{"formula": "SiS2", "sg": "P21/c", "xc": "PBE+D3(BJ)", "mean atomic volume [A^3/atom]": 22.4, "experiment": "SiS2 (I-42d): volume = 21.34 Å³/atom (diffraction)"}
{"formula": "WGeC₂", "sg": "No. 156", "xc": "DFT-PBE", "mean atomic volume [A^3/atom]": 12.7}
{"formula": "PtRuGeSi", "sg": "No. 4", "case": "same cell size and shape as PtNiGeSi", "xc": "DFT-PBEsol", "computed band gap [eV]": 0.00}
{"formula": "Rb₂CuCl₄", "sg": "No. 64", "case": "-1% (001) biaxial strain", "xc": "DFT-PBEsol", "mean atomic volume [A^3/atom]": 26.9, "experiment": "unstrained Rb2CuCl4 (Cmce): volume = 28.70 Å³/atom (diffraction)"}
{"formula": "Ga₄HfO₈", "sg": "No. 12", "xc": "MACE-MPA-0 (machine-learned potential)", "lowest Γ-point phonon frequency excluding acoustic modes (imaginary reported as negative) [cm-1]": 93.47}
{"formula": "In₃Ga₂P₃As₂", "sg": "No. 44", "xc": "DFT-PBEsol", "mean atomic volume [A^3/atom]": 24.2}
{"formula": "PtS₂", "case": "free-standing 2D crystal", "xc": "SevenNet-l3i5 (machine-learned potential)", "average in-plane Young's modulus of the sheet [N/m]": 57.63}
{"formula": "Cu₂InGaO₄", "sg": "No. 164", "xc": "AM05", "K0 [GPa]": 142}
{"formula": "MoPdGe", "sg": "No. 189", "xc": "DFT-r2SCAN", "DOS near EF (about ±0.2 eV) [states/eV per atom]": 0.801}
{"formula": "In₂GaAlO₆", "sg": "No. 146", "case": "-1% [0001] uniaxial strain", "xc": "DFT-PBEsol", "electron band mass [mₑ]": 0.23}
{"formula": "MnFe5Ni6", "sg": "P4/mmm", "xc": "MEAM (force field)", "Hill-averaged shear modulus GH [GPa]": 69.41, "Hill Young's modulus EH [GPa]": 184.1, "second-order elastic constant C11 [GPa]": 324.3, "second-order elastic constant C12 [GPa]": 87.35, "second-order elastic constant C13 [GPa]": 113.2, "second-order elastic constant C33 [GPa]": 309.6}
{"formula": "hcp Ni", "xc": "WC", "magnetic moment per atom [Bohr magnetons per atom]": 0.65, "experiment": "Ni (Fm-3m): saturation moment per atom = 0.6 μB (bulk value)"}